First-principles data

| Compound | Functional | Aggregate shear modulus [GPa] | Tensile modulus (isotropic) [GPa] | ν (polycrystalline) | C11 [GPa] | C12 [GPa] | C13 [GPa] | measured |
|---|---|---|---|---|---|---|---|---|
| monazite NdPO4 | HSE06+D3 | 65.5 | 168 | 0.286 | 281 | 72.5 | 76.8 | shear modulus = 63 GPa (polycrystal), Young's modulus = 157 GPa (polycrystal) |